DFT results

When tetragonal La2Sb (space group I4/mmm, tetragonal) (-0.8% biaxial strain in the (001) plane) is calculated with PET-OMAD-S (machine-learned potential), the average volume per atom is 31.4 Å^3/atom. In experiments on unstrained La2Sb (I4/mmm), the volume is 32.32 Å³/atom (diffraction).
We ran PET-OMAD-S (machine-learned potential) on monoclinic Sc7InN8 (space group C2/m, monoclinic) (+0.75% uniaxial strain along [010]) and found that its average volume per atom is 11.4 Å^3/atom.
When monoclinic Sn3Ge2SiN8 (space group Pm, monoclinic) is calculated with DFT (PBEsol), the average volume per atom is 14.1 Å^3/atom.
When orthorhombic GeSiO4 (space group Cmmm, orthorhombic) (+3% biaxial strain in the (001) plane) is calculated with PBE+D3, the average volume per atom is 9.3 Å^3/atom.
We ran CHGNet 0.3.0 (machine-learned potential) on trigonal Li2ZrF6 (space group P-31m, trigonal) (-0.5% biaxial strain in the (0001) plane) and found that its average volume per atom is 11.6 Å^3/atom. Measurements on unstrained Li2ZrF6 (P-31m) find a volume of 11.09 Å³/atom (diffraction).
We ran SevenNet-l3i5 (machine-learned potential) on Sr2PbSnO6 (space group Fm-3m) and found that its average volume per atom is 14.9 Å^3/atom.
When monoclinic TiSi2O6 (space group C2, monoclinic) (-2% uniaxial strain along [010]) is calculated with DFT (r2SCAN), the average volume per atom is 14.1 Å^3/atom.
When trigonal HfMoN2 (space group P-3m1, trigonal) is calculated with DFT (PBEsol), the average volume per atom is 10.7 Å^3/atom.
When cubic TiMoMn2 (space group Fm-3m, cubic) is calculated with revPBE, the average volume per atom is 13.3 Å^3/atom.
When rhombohedral Ge3SiO8 (space group R-3, rhombohedral) (-1.6% uniaxial strain along [1-100]) is calculated with rigid-ion Morse (force field), the average volume per atom is 8.7 Å^3/atom.
We ran DFT (PBEsol) on cubic KTe2O6 (space group Fd-3m, cubic) and found that its average volume per atom is 15.6 Å^3/atom. Experimentally, KTe2O6 (C2/m) has a volume of 14.34 Å³/atom (diffraction).
We ran DFT (PBEsol) on Au4CoIn2Sn (space group Pmm2) and found that its average volume per atom is 19.0 Å^3/atom.